Calculated properties

ZrAu2Al (space group Fm-3m, No. 225) by MS-PBEl -> volume 17.9 Å³ per atom
Li2ZrI6 (space group R-3, No. 148) by r2SCAN+D3(BJ) -> volume 34.1 Å³ per atom
defect stannite ZnGa2Se4 (space group I-42m) by r2SCAN+D3(BJ)-ATM -> mean electronic relative permittivity 6.874, long-wavelength refractive index (mean over directions) 2.622
TaFePtPd (space group I-4m2, No. 119) by EAM (force field) (remark: doubtful: it relaxed to a cell whose proportions differ from the given one's by over 8%; without LO-TO splitting) -> highest zone-center phonon 214 cm⁻¹
Cd3Zn2Te5 (space group R3m, No. 160), under uniaxial strain of +3% in the [11-20] direction by vdW-DF-cx -> computed band gap 0.51 eV; vs experimental value: Zn0.40Cd0.60Te (alloy, F-43m): band gap 1.84 eV (film, 4.5 K, exciton photoluminescence plus binding energy)
Ga2Al2N3As (space group Cm) by BLYP -> density of states within about 0.2 eV of the Fermi level 0.079 states/eV per atom
AuAgIn3Sn (space group Pmm2, No. 25) by HISS -> density of states within about 0.2 eV of the Fermi level 0.271 states/eV per atom
Sc2NbSiO7 (space group Cm), on the lattice of Sc2NbVO7 by vdW-DF-cx (remark: doubtful: a missing or small moment may come from starting with too little spin, or none) -> computed band gap 0.00 eV
CuAl3 (space group Pm-3n, No. 223) by PBEsol -> density of states within about 0.2 eV of the Fermi level 0.397 states/eV per atom
CaSn2 (space group P-3m1), +4.5% uniaxial strain along [11-20], other dimensions held by LDA (remark: without LO-TO splitting) -> highest zone-center phonon 160 cm⁻¹
Sc2In2GaN5 (space group R3m) by PBEsol (remark: doubtful) -> hole mass (harmonic mean over directions) 0.447 m_e
NbNiCuAl (space group P63mc) by LDA (VWN) -> computed band gap 0.00 eV